Simulation summary

compound	symmetry	functional	remark	result	expt.
La₂Sc₂Ge₂C	I4/mmm	DFT (r2SCAN)	-	spectral reflectance R(λ) at 450 nm 37 %; spectral reflectance R(λ) at 550 nm 39 %; spectral reflectance R(λ) at 633 nm 44 %; spectral reflectance R(λ) at 650 nm 46 %	-
K₂NaLiO₂	Ibam	DFT (r2SCAN)	-	average Bader volume of K 18.7 Å3; average Bader volume of Na 7.8 Å3; average Bader volume of Li 3.2 Å3; average Bader volume of O 19.5 Å3	-
Ti₄Mo₃	C2/m	DFT (r2SCAN)	metallic, and in good metals electrons carry most of the heat	K/μ 3.37; P-wave velocity VP 5.74 km s⁻¹; transverse acoustic velocity 2.65 km s⁻¹; Debye sound velocity vD 2.98 km s⁻¹; TD 352 K; minimum lattice thermal conductivity 0.96 W/m·K	-
DyPtGe₂	Immm	DFT (r2SCAN)	-	modulus of rigidity 58.8 GPa; E 152 GPa; Poisson's ratio 0.30; calculated density 10.9 g cm⁻³; incompressibility K 125 GPa; universal anisotropy factor AU 0.45	-
C₂₈H₃₄CdN₆O₁₀	P1̄	r2SCAN+rVV10	-	Cd-site Vzz -8.56 ×10²¹ V/m²; EFG asymmetry parameter η at the Cd site 0.38	-
HfVInC	P6₃mc	DFT (r2SCAN)	-	per-atom electron population of the occupied Hf(5d) states 3.0; per-atom electron population of the occupied V(3d) states 3.8; DOS-weighted average of E − EF over occupied V 3d states -2.22 eV; per-atom electron population of the occupied In(5s) states 1.1; DOS-weighted average of E − EF over occupied In 5s states -5.73 eV; per-atom electron population of the occupied In(5p) states 2.3	-
Sc₄ZnGa	P2₁/m	DFT (r2SCAN)	-	ΔEf -0.4 eV per atom	-
Sc₂ZnIn₂	Amm2	DFT (r2SCAN)	-	Sc 3d projected DOS at the Fermi level (states/eV per Sc atom) 0.87; Zn 3d projected DOS at the Fermi level (states/eV per Zn atom) 0.011; In 5s projected DOS at the Fermi level (states/eV per In atom) 0.019; In 5p projected DOS at the Fermi level (states/eV per In atom) 0.23	-
ZrInBi₂	P4/mmm	r2SCAN+rVV10	-	In quadrupolar coupling magnitude 416 MHz; In NQR frequency ν_NQR (highest line) 69.3 MHz; Bi-site Vzz 33.1 ×10²¹ V/m²; EFG asymmetry parameter η at the Bi site 0.00; Bi quadrupolar coupling magnitude 338 MHz; Bi NQR frequency ν_NQR (highest line) 56.3 MHz	-
Ca3Pd2Sn4	C2/m	DFT (r2SCAN)	-	plasma frequency 3.21 eV; root-mean-square Fermi velocity 4.63 ×10⁵ m/s; resistivity–mean free path product (ρλ) 24.6 ×10⁻¹⁶ Ω m²; plasma frequency along the direction where it is lowest 2.23 eV; maximum plasma energy ħω_p 3.97 eV; product of resistivity and electron mean free path along the most favourable axis 16.9 ×10⁻¹⁶ Ω m²	-
HfZrAu6	Pmm2	DFT (r2SCAN)	-	Im ε_inter at ħω = 0.5 eV 44; Im ε_inter at ħω = 0.75 eV 29; Im ε_inter at ħω = 1 eV 26; Im ε_inter at ħω = 1.25 eV 25; Im ε_inter at ħω = 1.5 eV 21; Im ε_inter at ħω = 2 eV 16	-
strontium chromite	P4/mbm	r2SCAN+U	-	magnetic moment per atom 0.0 μB/atom	-
kroehnkite Na₂Cu(SO₄)₂·2H₂O	-	DFT (r2SCAN)	-	mean atomic volume 10 Å³/atom	volume = 10.13 Å³/atom (diffraction)
Ca₈Mg₂Al	Imm2	DFT (r2SCAN)	-	mean atomic volume 36 Å³/atom	-
SmIrIn2	Cmcm	DFT (r2SCAN)	-	maximum ρλ over the transport axes 18.4 ×10⁻¹⁶ Ω m²	-
Ba2AgZn4Al3	P-4m2	DFT (r2SCAN)	-	Ba-site Vzz -3.70 ×10²¹ V/m²; EFG asymmetry parameter η at the Ba site 0.15; Ba quadrupolar coupling magnitude 21.1 MHz; Ba NQR frequency ν_NQR (highest line) 10.6 MHz; Ag-site Vzz 12.3 ×10²¹ V/m²; EFG asymmetry parameter η at the Ag site 0.00	-
CrCo₇	P6̄m2	DFT (r2SCAN)	-	fractional change in magnetic moment per fractional change in volume 0.95; incompressibility K 200 GPa	-
Ni₂AgAl₃	P4/mmm	DFT (r2SCAN)	-	Im ε_inter at ħω = 3 eV 13; Im ε_inter at ħω = 5 eV 9.2	-
SrNi3P3	Pm-3n	DFT (r2SCAN)	-	color coordinate L* 86; CIE 1976 a* coordinate 1; b* value 11; CIE 1976 a,b chroma 11	-
Cs₂Li₂B₂P₄O₁₅	P1̄	DFT (r2SCAN)	-	average Bader charge of Cs 0.92 e; average Bader charge of Li 0.91 e; average Bader charge of B 2.46 e; average Bader charge of P 3.87 e; average Bader charge of O -1.61 e	-
Ni₄Zn₃Al	P4/mmm	DFT (r2SCAN)	-	minimum Ni–Al interatomic distance 2.46 Å; minimum Ni–Zn interatomic distance 2.48 Å	-
Tl₂CaO₂	R3̄m	r2SCAN+rVV10	-	ΔEf -1.7 eV per atom	-
strontium nickel tungstate	C2/m	r2SCAN+U	-	energy above hull (E_hull) 0.0 meV atom⁻¹; calculated density 6.94 g cm⁻³	Sr2NiWO6 (tetragonal double perovskite, I4/m): density = 6.97 g/cm³ (powder, nanostructure, 292 K, X-ray density, nanocrystalline, 49 nm crystallites, XRD Rietveld refinement)
RbCoNp2S4	Cmcm	DFT (r2SCAN)	-	per-atom electron population of the occupied Rb(4p) states 6.0; DOS-weighted average of E − EF over occupied Rb 4p states -11.84 eV; per-atom electron population of the occupied Co(3d) states 7.7; DOS-weighted average of E − EF over occupied Co 3d states -2.28 eV; per-atom electron population of the occupied Np(6d) states 2.1; per-atom electron population of the occupied Np(5f) states 4.2	-
SrPtGa2Si	Imm2	DFT (r2SCAN)	-	wavelength of the reflectance dip 620 nm; R_min at the reflectivity dip 48 %	-
V₂O₃F₃	P1	r2SCAN+U	-	highest spin moment in any atom-centred sphere 0.69 μB	-
C7H9N2O4P	P-1	r2SCAN+rVV10	-	P-site Vzz -3.43 ×10²¹ V/m²; EFG asymmetry parameter η at the P site 0.70	-
MgHfF6	R-3	DFT (r2SCAN)	-	average Bader volume of Mg 4.5 Å3; average Bader volume of Hf 9.7 Å3; average Bader volume of F 16.4 Å3	-
LiCa2IO6	P21/c	DFT (r2SCAN)	-	elastic stiffness constant C11 172 GPa; elastic stiffness constant C12 48.5 GPa; elastic stiffness constant C13 68.9 GPa; elastic stiffness constant C22 142 GPa; elastic stiffness constant C23 68.2 GPa; elastic stiffness constant C33 143 GPa	-
PdCuZnIn	F4̄3m	DFT (r2SCAN)	-	per-atom electron population of the occupied Pd(4d) states 9.5; DOS-weighted average of E − EF over occupied Pd 4d states -3.48 eV; per-atom electron population of the occupied Cu(3d) states 9.8; DOS-weighted average of E − EF over occupied Cu 3d states -3.33 eV; per-atom electron population of the occupied Zn(3d) states 10; DOS-weighted average of E − EF over occupied Zn 3d states -7.69 eV	-
Ti₂PdCu₃Al₂	P4̄m2	DFT (r2SCAN)	-	minimum Ti–Cu interatomic distance 2.59 Å; minimum Cu–Al interatomic distance 2.60 Å; minimum Pd–Al interatomic distance 2.63 Å	-
Rb₂Cd₂PdCl₈	C2/m	r2SCAN+rVV10	-	average Bader volume of Rb 26.3 Å3; average Bader volume of Cd 17.2 Å3; average Bader volume of Pd 18.7 Å3; average Bader volume of Cl 28.6 Å3	-